{"compound": "In5P3As2", "space_group": "Cm", "system": "neutral P-site vacancy (site 2 of 2), supercell size: 30 atoms", "experiment": "In5P3As2 (alloy, F-43m): band gap 0.93 eV (film, 4 K, photoluminescence)", "method": "HSE06", "remark": "doubtful", "calculated largest E_g near the Fermi energy [eV]": 0.616, "total spin moment m_s of the cell [μB]": 0.500, "max. atomic spin moment m_s [μB]": 0.115}